Calculated properties

Compound, Space group, System, Method, Mean atomic volume [A^3/atom], experimental value
AlSb, "F-43m, No. 216", -2% uniaxial strain along [111], GGA-PBE, 29.9, unstrained AlSb (F-43m): volume = 28.86 Å³/atom (diffraction)